{"compound": "SrMgRh", "space_group": "#189", "method": "r²SCAN", "volume [Å³/atom]": 23.1}
{"compound": "K2IrH6", "space_group": "#225", "method": "r²SCAN", "volume [Å³/atom]": 15.2}
{"compound": "Sr6GaN2", "space_group": "#12", "method": "r2SCAN+rVV10", "volume [Å³/atom]": 32.1}
{"compound": "La3AsTe2", "space_group": "#164", "method": "r2SCAN+rVV10", "volume [Å³/atom]": 32.2}
{"compound": "La5RuSi2", "space_group": "#55", "method": "r²SCAN", "volume [Å³/atom]": 28.6}
{"compound": "Pu2O2Cl5", "space_group": "#65", "method": "r2SCAN+U", "volume [Å³/atom]": 26.8}
{"compound": "Sr3Pt3Ge", "space_group": "#12", "method": "r²SCAN", "volume [Å³/atom]": 25.0}
{"compound": "NbN", "space_group": "#189", "lab value": "NbN (Fm-3m): volume 10.52 Å³/atom (diffraction)", "method": "r²SCAN", "volume [Å³/atom]": 11.5}
{"compound": "Ba2Ag2US5", "space_group": "#12", "method": "r2SCAN+rVV10", "volume [Å³/atom]": 25.1}
{"compound": "Sm3BiO3", "space_group": "#12", "method": "r²SCAN", "volume [Å³/atom]": 20.3}
{"compound": "Ba2RhPd3As4", "space_group": "#115", "method": "r²SCAN", "volume [Å³/atom]": 21.0}
{"compound": "Pd3BiSb", "space_group": "#12", "method": "r²SCAN", "volume [Å³/atom]": 19.6}
{"compound": "Fe4Zn5", "space_group": "I4/mmm", "method": "r²SCAN", "volume [Å³/atom]": 12.8}
{"compound": "Mg2TaMoO6", "space_group": "#146", "method": "r2SCAN+U", "volume [Å³/atom]": 11.1}
{"compound": "Pd5GaP", "space_group": "#123", "method": "r²SCAN", "volume [Å³/atom]": 14.8}
{"compound": "LiRhIn2", "space_group": "#225", "method": "r²SCAN", "volume [Å³/atom]": 16.9}